First-principles data

HSE06@PBE run on high quartz (SiO2), ε_[0001] = +1%, uniaxial finished: calculated smallest direct gap = 7.678 eV; vs observed: unstrained SiO2 (P42/mnm): optical gap = 8.75 eV (single crystal, 290 K, optical absorption threshold)
DFT (PBE) run on monoclinic Sn2SSeTe2 (space group #12) finished: lattice constant a = 14.01 Å, lattice constant b = 7.553 Å, lattice constant c = 8.554 Å, density = 5.508 g/cm³, mean distance to the nearest neighbour = 2.785 Å, β of the conventional cell = 126.5 °
PBE+D3(BJ) run on monoclinic W4Se5Te3 (space group #8), ε_[001] = +0.75%, uniaxial finished: hole mass (harmonic mean over directions) = 0.997 m_e, energy relative to the unstrained cell = 0.624 meV/atom, uniaxial stress, positive in tension = 1.225 GPa
DFT (PBEsol) run on rhombohedral Ga4Al3PAs6 (space group #160), 1.5 GPa finished: volume = 22 Å³ per atom
DFT-LDA run on Mn2AgAl (space group P4/mmm), spins alternating (001) planes finished: magnetic moment = 0.0 μB per atom
DFT (r2SCAN) run on monoclinic Sc5GaN6 (space group #12) finished: mean distance from the Ga site to its 6 nearest neighbours = 2.211 Å
DFT (PBEsol) run on Rb2InGaSe4 (space group I-42m) finished: shear modulus (Hill average) = 13.04 GPa, Young's modulus (Hill average) = 32.92 GPa, elastic constant C11 = 39.79 GPa, elastic constant C12 = 11.50 GPa, elastic constant C13 = 8.81 GPa
DFT (PBE) run on hexagonal Pt2SbAs (space group #187), biaxially strained by +1% in the (0001) plane finished: mean Fermi velocity = 7.151 10⁵ m/s
DFT (PBE) run on Cs2TlMnF6 (space group Fm-3m) finished: volume = 20 Å³ per atom
DFT-LDA run on rhombohedral ScSb3Se2Te4 (space group #160) finished: volume = 29 Å³ per atom
DFT (PBE) run on Ge2SiP3, sheet, strained +4.5% along both in-plane axes finished: ionization energy = 5.6 eV
LAK run on SnZnTe2, sheet, strained -1.5% along both in-plane axes (remark: doubtful) finished: ionization energy = 5.8 eV
DFT (PBEsol) run on trigonal InGaPAs (space group #156), 1 GPa (remark: without LO-TO splitting) finished: highest zone-center phonon = 322 cm⁻¹
DFT (r2SCAN) run on tetragonal Sr2AlNbO6 (space group #123), biaxially strained by -1% in the (100) plane (remark: doubtful) finished: electron effective mass = 0.43 electron masses
DFT (PBEsol) run on orthorhombic Nb2CuAl (space group #47), biaxially strained by -1% in the (001) plane finished: lowest optical phonon at the zone centre (negative if imaginary) = 116.7 cm⁻¹
DFT (PBE) run on InP (space group Immm) finished: volume = 21 Å³ per atom; vs observed: InP (F-43m): volume = 25.41 Å³/atom (diffraction)